crystal	space group	system	measured	functional	volume [Å^3/atom]
SnCSi6	R3m	+0.5% biaxial strain in the (0001) plane	-	DFT-PBE	19.2
trigonal GeBi₄Te₇	P3̄m1, no. 164	uniaxial strain ∥ [0001]: -1%	-	rev-vdW-DF2	33.2
monoclinic HfWO₄	P2₁, no. 4	under biaxial strain of +3% in the (001) plane	-	PET-MAD-S 1.6 (machine-learned potential)	11.3
trigonal ZrSiC₂	P3m1, no. 156	-	-	DFT-PBE	13.5
cubic BeSc₃PS₄	P4̄3m, no. 215	-	-	revTPSS	19.6
trigonal Mg₂AsCl	P3m1, no. 156	under biaxial strain of +2.4% in the (0001) plane	-	MACE-MPA-0+D3(BJ) (machine-learned potential)	23.5
orthorhombic Ni₄ZnO₅	Immm, no. 71	under biaxial strain of +1% in the (001) plane	-	DFT-PBE	9.7
orthorhombic niobium dioxyfluoride	Amm2, no. 38	-	-	vdW-DF-cx	15.2
cubic Ca₂NiMoO₆	Fm3̄m, no. 225	-	-	DFT-PBEsol	11.4
monoclinic Ag₃Cu₃Al₂	Pm, no. 6	-	-	DFT-PBEsol	14.2
alpha-tin	Fd3̄m, no. 227	-	volume 34.19 Å³/atom (diffraction)	GFN1-xTB (tight binding)	34.4
AgBiO2	R-3m	-	-	PBE+D3(BJ)	18.5